{"formula": "VPS3", "sg": "P-31m", "xc": "r²SCAN+rVV10", "V/N [Å^3/atom]": 19}
{"formula": "Sb2O3", "sg": "P21/c", "observed": "Sb2O3 (Fd-3m): volume = 17.17 Å³/atom (diffraction)", "xc": "r2SCAN", "V/N [Å^3/atom]": 19}
{"formula": "TcNbPbKO6", "sg": "P4mm", "xc": "r2SCAN", "V/N [Å^3/atom]": 13}
{"formula": "Ti5B4N3", "sg": "P-3m1", "xc": "PBE", "V/N [Å^3/atom]": 9}
{"formula": "TiLiF4", "sg": "I41md", "xc": "r²SCAN+U", "V/N [Å^3/atom]": 11}
{"formula": "FeKCl4", "sg": "F-43m", "observed": "FeKCl4 (P21): volume = 29.37 Å³/atom (293 K, diffraction)", "xc": "r²SCAN+rVV10", "V/N [Å^3/atom]": 73}
{"formula": "V2NbNaO8", "sg": "Pmn21", "xc": "r²SCAN+rVV10", "V/N [Å^3/atom]": 13}
{"formula": "PtZr7Mg2", "sg": "P4mm", "xc": "r2SCAN", "V/N [Å^3/atom]": 22}
{"formula": "TiZrF6", "sg": "R-3", "observed": "TiZrF6 (Fm-3m): volume = 17.29 Å³/atom (diffraction)", "xc": "r²SCAN+rVV10", "V/N [Å^3/atom]": 17}
{"formula": "CaAgUCl6", "sg": "P-6", "xc": "r²SCAN+rVV10", "V/N [Å^3/atom]": 23}
{"formula": "BeNaP", "sg": "P4/nmm", "xc": "r²SCAN+rVV10", "V/N [Å^3/atom]": 16}
{"formula": "WTa5Se3", "sg": "Pmmn", "xc": "r²SCAN+rVV10", "V/N [Å^3/atom]": 19}